Calculations on SnSi3 (R3m) (-0.75% biaxial strain in the (0001) plane) with PBEsol yield a volume of 23 Å³/atom. With r²SCAN, we obtain for TlCaBr3 (Pm-3m) (on the lattice of CsCaBr3) a mean electron mass of 0.51 m_e. Calculations on PdN6H12O4 (C2/m) (+1.2% biaxial strain in the (001) plane) with r²SCAN+rVV10 yield a volume of 9 Å³/atom. Calculations on Ba2TiVS6 (P-3m1) (+1.5% biaxial strain in the (0001) plane) with PBEsol yield an energy relative to the unstrained cell of 3.058 meV/atom and a mean in-plane stress, positive in tension of 1.659 GPa. Calculations on Ta6CN2 (P312) with PET-OMAD-S (machine-learned potential) yield an energy of formation of -1.0 eV/atom. With PBE, we obtain for Cu2Pt (Immm) (remark: doubtful: it includes the strain energy of another functional's geometry) an energy of formation of -0.1 eV/atom. With revTPSS, we obtain for MnRhNiGe (F-43m) a net moment of 1.1 μB/atom. Calculations on TiGeO4 (Cmmm) with HSE06 yield a computed band gap of 2.8 eV. Calculations on FeMnSSe (R3m) with PBE yield a density of states within about 0.2 eV of the Fermi level of 0.459 states/eV per atom, a mean Fermi velocity of 3.165 10⁵ m/s, a spin polarisation near the Fermi level of 54.14 % and a largest spin moment on one atom of 3.496 μB. With PBE, we obtain for V2SiGe (Pmmm) (remark: doubtful) a mean Fermi velocity of 3.971 10⁵ m/s. With EAM (force field), we obtain for TiMo3 (Pm-3n) (remark: without LO-TO splitting) a top optical phonon of 331 cm-1. Calculations on tetragonal ZrO2 with SevenNet-0 (machine-learned potential) yield a shear modulus (Hill average) of 39.33 GPa, a Young's modulus (Hill average) of 108.6 GPa, an elastic constant C11 of 318.3 GPa, an elastic constant C12 of 202.5 GPa, an elastic constant C13 of 51.54 GPa and an elastic constant C33 of 209.4 GPa. In experiments on it, the Young's modulus is 210 GPa (tetragonal, ceramic, Y2O3-stabilised (Y-TZP)). In experiments on ZrO2 (monoclinic, P21/c), the shear modulus is 97 GPa (polycrystal, extrapolated to zero porosity). With EAM (force field), we obtain for CoCuAl2 (R3m) (remark: doubtful: it relaxed to a cell whose proportions differ from the given one's by over 8%) an elastic constant C44 of 34.28 GPa, a Poisson's ratio (Hill average) of 0.325, a longitudinal speed of sound in a polycrystal of 5.069 km/s, a transverse speed of sound in a polycrystal of 2.580 km/s and an elastic Debye temperature of 357.0 K. With PBE, we obtain for PbZnTe2 (R-3m) (at 4 GPa) a density of states within about 0.2 eV of the Fermi level of 0.203 states/eV per atom and a mean Fermi velocity of 6.246 10⁵ m/s. Calculations on Li2NiW2O8 (P-1) with PBE yield a longest distance from W to its first shell of neighbours of 2.289 Å. Calculations on TiSiO4 (P2/c) (at 16 GPa) with MS2 (remark: doubtful) yield a hole mass (harmonic mean over directions) of 1.548 m_e. Calculations on ordered AlP0.25As0.75 (Pc) with PBEsol yield a computed band gap of 1.3 eV. Calculations on ZrSe2 (P42/nmc) with HSEsol yield a computed band gap of 1.1 eV. Experiment gives ZrSe2 (P-3m1) a band gap of 1.12 eV (single crystal, optical absorption). Calculations on InBAsSb (Pmm2) with PBE yield a density of states within about 0.2 eV of the Fermi level of 0.459 states/eV per atom and a mean Fermi velocity of 6.390 10⁵ m/s. Calculations on SiC (R-3m) (-0.8% uniaxial strain along [11-20]) with SevenNet-l3i5 (machine-learned potential) yield an energy relative to the unstrained cell of 0.634 meV/atom and a uniaxial stress, positive in tension of -2.224 GPa. With SevenNet-l3i5 (machine-learned potential), we obtain for K2Na2OI2 (I4/mmm) (remark: without LO-TO splitting) a top optical phonon of 374 cm-1. With HSE06, we obtain for a 2D sheet of Ga3SbTe6 a computed smallest direct gap of 0.887 eV. With WC, we obtain for Ti2Ta2NbCo5 (P4/mmm) (-3% biaxial strain in the (110) plane) a density of states within about 0.2 eV of the Fermi level of 1.151 states/eV per atom. Calculations on Zn2SbBr (P3m1) (+2% uniaxial strain along [1-100]) with PBE+D3(BJ) yield a density of states within about 0.2 eV of the Fermi level of 0.133 states/eV per atom, an energy relative to the unstrained cell of -0.805 meV/atom and a uniaxial stress, positive in tension of -0.221 GPa.